Formula & Space group & observed & Method & c44 [GPa] & Poisson's ratio νH in the Hill approximation & Speed of sound (longitudinal, polycrystalline) [km s⁻¹] & Transverse elastic wave velocity in the polycrystal [km s⁻¹] & Debye characteristic temperature from elastic data [K] \\
\hline
wurtzite AlN & P63mc & C44 125 GPa, Poisson's ratio 0.24 (ceramic, substrate material), longitudinal speed of sound 11.27 km/s, transverse speed of sound 6.396 km/s (single crystal, average of measured single-crystal elastic constants), Debye temperature 988 K (300 K) & PBEsol & 111.7 & 0.253 & 10.55 & 6.068 & 917.4 \\
intermetallic TaRuRhCu & P4mm, no. 99 & - & PET-OMat-S (machine-learned potential) & 86.80 & 0.337 & 5.002 & 2.482 & 340.1 \\
B2 AuLu & - & - & PBEsol & 48.24 & 0.335 & 3.325 & 1.657 & 200.6 \\
ordered Cd₀.₅Hg₀.₅Te & P-4m2, no. 115 & - & PBEsol & 19.68 & 0.351 & 2.958 & 1.418 & 145.9 \\